Task: estimate the optB88-vdW result for In2NbSbO8 in Cm.
Answer: effective mass of electrons 0.37 mₑ

Task: estimate the DFT (PBEsol) result for Pb2HgSe3 in P-3m1 (remark: doubtful: the gap is so narrow that the bands may be crossed or inverted).
Answer: calculated minimum vertical band gap 0.460 eV

Task: estimate the r2SCAN meta-GGA result for WTa2Ge2Si4 in C2.
Answer: density of states within about 0.2 eV of the Fermi energy 0.280 states/eV per atom

Q: What does PET-OMat-S (machine-learned potential) give for Ir3Pd in Pm-3m (on the lattice of Ni3Pd)?
A: The polycrystalline longitudinal sound velocity is 6.973 km/s, the speed of sound (shear waves, polycrystal) is 3.487 km/s and the elastic-constant Debye temperature T_D is 508.7 K.

Task: estimate the DFT (PBE) result for Nb3AlC2 in P63/mmc.
Answer: volume 13.5 Å3/atom

Task: estimate the DFT (PBE) result for CrZrN2 in P4/mmm.
Answer: magnetization M 0.72 μB per atom

Task: estimate the DFT (PBE) result for Ba3HfTi2O9 in Pmm2 (-0.8% biaxial strain in the (001) plane).
Answer: effective mass of electrons 0.81 mₑ

As measured, Fe (Im-3m) has a bulk modulus of 168.1 GPa (300 K, Vinet fit to the X-ray compression data of Dewaele et al.).
Q: What does PET-OMat-S (machine-learned potential) give for Fe in Fm-3m?
A: The B_0 is 109 GPa.

Experimentally, unstrained CuZn (Pm-3m) has a volume of 12.77 Å³/atom (diffraction).
Task: estimate the vdW-DF-cx result for B2 CuZn (-2.4% biaxial strain in the (110) plane).
Answer: volume 12.0 Å3/atom

Task: estimate the WC result for K4ZnSb2 in C2221.
Answer: formation enthalpy -0.44 eV per atom

Task: estimate the SevenNet-l3i5 (machine-learned potential) result for CaCdMo2O8 in I-4 (-0.5% biaxial strain in the (100) plane).
Answer: energy relative to the unstrained structure 0.251 meV per atom and average in-plane normal stress (+ tensile, − compressive) -0.602 GPa

Task: estimate the revPBE+D3(BJ)+SOC result for Si2CGe in Pmn21 (+0.75% biaxial strain in the (001) plane).
Answer: density of states within about 0.2 eV of the Fermi energy 0.126 states/eV per atom